Computed values

[SevenNet-0 (machine-learned potential)] ErAu2In [Fm-3m]: atomic volume = 21.2 Å^3/atom; vs expt.: volume 20.21 Å³/atom (diffraction)
[r2SCAN meta-GGA] Ge1 Li1 Pd1 Sc1 [#216]: atomic volume = 15.3 Å^3/atom
[Stillinger-Weber (force field)] Hg1 Se1 Te4 Zn4 [#1]: atomic volume = 28.2 Å^3/atom
[r2SCAN meta-GGA] As1 C1 Ti2 [#166]: atomic volume = 13.4 Å^3/atom
[GGA-PBEsol] Fe1 V2 W1 [#225]: atomic volume = 12.8 Å^3/atom
[HSE06 hybrid DFT] Fr8Hg2AsP3 [Pm]: atomic volume = 48.5 Å^3/atom
[r2SCAN meta-GGA] Al1 As1 In3 P1 Sb2 [#38]: atomic volume = 29.5 Å^3/atom
[r²SCAN+rVV10] W4Se3Te5 [Cm]: atomic volume = 24.1 Å^3/atom
[r²SCAN+SOC] Ba2 Ca1 La1 Te4 [#10]: atomic volume = 38.1 Å^3/atom
[r2SCAN meta-GGA] Ga1 Li1 Pt1 Ti1 [#129]: atomic volume = 15.0 Å^3/atom
[r2SCAN meta-GGA] As3 Ir4 Sb1 Te4 [#1]: atomic volume = 20.6 Å^3/atom
[SevenNet-l3i5 (machine-learned potential)] Cr3 V3 W2 [#5]: atomic volume = 13.3 Å^3/atom
[GGA-PBEsol] Al1 Co3 [#187]: atomic volume = 11.1 Å^3/atom
[r²SCAN+rVV10] Pb3 Ru2 Sn1 [#42]: atomic volume = 20.9 Å^3/atom
[GGA-PBEsol] Al4 Co1 Ni1 Ru2 [#139]: atomic volume = 12.4 Å^3/atom
[HSE06 hybrid DFT] Al3 As3 In2 P2 [#44]: atomic volume = 23.8 Å^3/atom